| compound | method | high-frequency dielectric constant ε$_{∞}$ | frequency of the lowest Γ-point optical mode [1/cm] | maximum zone-center phonon frequency with LO-TO splitting [1/cm] | average frequency of the IR-active modes [1/cm] | experiment |
|---|---|---|---|---|---|---|
| orthorhombic SrF$_{2}$ | r2SCAN | 2.31 | 60 | 426 | 158 | SrF2 (Fm-3m): electronic permittivity 2.07 (on a single crystal) |